First-principles data

crystal  space group  system  functional  result  expt.
zirconium monotelluride (ZrTe)  P-6m2, no. 187  uniaxial strain ∥ [11-20]: +1.5%  N12-SX  volume 24 Å^3/atom  unstrained ZrTe (P-6m2): volume 23.68 Å³/atom (diffraction)
Sr5TeS3Se  Cm, no. 8  -  r²SCAN  mean high-frequency relative permittivity 4.618; zero-frequency electronic refractive index (directional average) 2.149  -
Cd5S2Se2Te  Imm2, no. 44  -  AK13  electron effective mass m* 0.22 m0  -
Ti3Co  Immm  -  CHGNet 0.3.0 (machine-learned potential)  lowest optical phonon frequency at Γ (imaginary shown as negative) -38.57 1/cm  -